Simulation summary

OFR2 gives TaZrW$_2$C$_4$ (P2/m) (remark: doubtful: it includes the strain energy of another functional's geometry) a formation energy of -0.40 eV/atom.

HSE12s gives Cu$_2$ZnGeTe$_4$ (Fmm2) (remark: doubtful: it includes the strain energy of another functional's geometry) an energy relative to the I-4 order of 4.242 meV/atom.

HSE06 gives ordered Cd$_{0.5}$Zn$_{0.5}$S$_{0.5}$Se$_{0.5}$ (Pmm2) a calculated smallest direct gap of 2.056 eV. Experimentally, Cd0.5Zn0.5S0.5Se0.5 (wurtzite, P63mc) has a band gap of 2.43 eV (film, 300 K, optical transmission).

HSE06 gives stannous selenide (I4/m) (pressure: 3 GPa) a volume of 29.6 Å³/atom. In experiments on SnSe (Fm-3m) at ambient pressure, the volume is 27.27 Å³/atom (diffraction).